Q: What does r²SCAN+rVV10 give for ScAsO3 (P6322)?
A: The cell volume per atom is 14 Å3/atom.

Q: What does r2SCAN give for Ca<sub>4</sub>AgZn<sub>3</sub> (Pmm2, #25)?
A: The cell volume per atom is 26 Å3/atom.

Task: estimate the r²SCAN+rVV10 result for Sr<sub>9</sub>Bi<sub>2</sub>Te<sub>6</sub> (P-1, #2).
Answer: cell volume per atom 39 Å3/atom

Q: What does r2SCAN give for NaNiSi<sub>2</sub>O<sub>6</sub> (C2/c, #15)?
A: The cell volume per atom is 10 Å3/atom.

Task: estimate the r2SCAN result for Rb<sub>2</sub>HfGeO<sub>5</sub> (Cmcm, #63).
Answer: cell volume per atom 15 Å3/atom

Task: estimate the r2SCAN result for CaPd7 (P63/mmc).
Answer: cell volume per atom 16 Å3/atom

Q: What does r2SCAN give for LaScGe (I4/mmm, #139)?
A: The cell volume per atom is 26 Å3/atom.

Q: What does r²SCAN+rVV10 give for YBi2Cu3O4Cl (P4mm)?
A: The cell volume per atom is 16 Å3/atom.

Task: estimate the r²SCAN+rVV10 result for Hf<sub>15</sub>N<sub>16</sub> (R-3m, #166).
Answer: cell volume per atom 12 Å3/atom

Task: estimate the r2SCAN result for KSr<sub>4</sub>Hf<sub>3</sub>Ti<sub>2</sub>ON<sub>9</sub> (P4/nmm, #129).
Answer: cell volume per atom 16 Å3/atom

Task: estimate the r²SCAN+rVV10 result for Sc<sub>3</sub>Te<sub>4</sub> (R-3m, #166).
Answer: cell volume per atom 28 Å3/atom

Task: estimate the r2SCAN result for PdCu<sub>3</sub>Sb<sub>2</sub> (P-4m2, #115).
Answer: cell volume per atom 17 Å3/atom

Q: What does r²SCAN+rVV10 give for InAlP<sub>2</sub> (P4<sub>1</sub>2<sub>1</sub>2, #92)?
A: The cell volume per atom is 24 Å3/atom.

Task: estimate the HSE06 result for SrCaMg<sub>4</sub>N<sub>4</sub> (P2<sub>1</sub>/m, #11).
Answer: cell volume per atom 14 Å3/atom

Task: estimate the r²SCAN+rVV10 result for K<sub>4</sub>AgAsSe (R3m, #160).
Answer: cell volume per atom 35 Å3/atom

Experiment gives ZnO (P63mc) a volume of 11.80 Å³/atom (diffraction).
Q: What does HSE06 give for zinc(II) oxide (P6<sub>3</sub>, #173)?
A: The cell volume per atom is 12 Å3/atom.

Q: What does r²SCAN+rVV10 give for PtInTe<sub>4</sub> (P2/m, #10)?
A: The cell volume per atom is 27 Å3/atom.

Q: What does r2SCAN give for Li<sub>4</sub>HfS<sub>4</sub> (Pnma, #62)?
A: The cell volume per atom is 20 Å3/atom.

Task: estimate the r²SCAN+rVV10 result for TlCu<sub>3</sub>S<sub>2</sub> (P-3m1, #164).
Answer: cell volume per atom 22 Å3/atom

Task: estimate the r²SCAN+rVV10 result for Hf<sub>6</sub>Ge<sub>7</sub>Se<sub>7</sub> (Cmc2<sub>1</sub>, #36).
Answer: cell volume per atom 19 Å3/atom

Q: What does r2SCAN give for SrMg<sub>2</sub>P<sub>2</sub> (P-3m1, #164)?
A: The cell volume per atom is 23 Å3/atom.

Q: What does r2SCAN give for Y2IrGe (P21/m)?
A: The cell volume per atom is 22 Å3/atom.

Q: What does r2SCAN give for Na<sub>2</sub>YIO<sub>6</sub> (P2<sub>1</sub>/c, #14)?
A: The cell volume per atom is 13 Å3/atom.

Q: What does r²SCAN+rVV10 give for Ba<sub>5</sub>Bi<sub>2</sub>Te<sub>2</sub> (R3, #146)?
A: The cell volume per atom is 43 Å3/atom.

As measured, Li2CdSnS4 (Pmn21) has a volume of 22.48 Å³/atom (296 K, diffraction).
Q: What does r²SCAN+rVV10 give for Li<sub>2</sub>CdSnS<sub>4</sub> (C2, #5)?
A: The cell volume per atom is 23 Å3/atom.

Task: estimate the r2SCAN result for Mn<sub>5</sub>FeCo<sub>6</sub> (Cmmm, #65).
Answer: cell volume per atom 11 Å3/atom

Experimentally, Li2Fe2Mo3O12 (Pbcn) has a volume of 15.06 Å³/atom (diffraction).
Task: estimate the r²SCAN+U result for Li<sub>2</sub>Fe<sub>2</sub>Mo<sub>3</sub>O<sub>12</sub> (Pbcn, #60).
Answer: cell volume per atom 15 Å3/atom

Task: estimate the HSE06 result for CuZn2AlS4 (I-4).
Answer: cell volume per atom 19 Å3/atom

Task: estimate the r²SCAN+rVV10 result for NaNdCoSi (P4/nmm).
Answer: cell volume per atom 24 Å3/atom

Task: estimate the r²SCAN+U result for Y<sub>16</sub>Ni<sub>15</sub>PoO<sub>56</sub> (R-3m, #166).
Answer: cell volume per atom 11 Å3/atom

Q: What does r2SCAN give for Ti2CoPd5 (Pmmm)?
A: The cell volume per atom is 14 Å3/atom.

Q: What does HSE06 give for Lu<sub>3</sub>GeV<sub>7</sub>WO<sub>24</sub> (P1, #1)?
A: The cell volume per atom is 12 Å3/atom.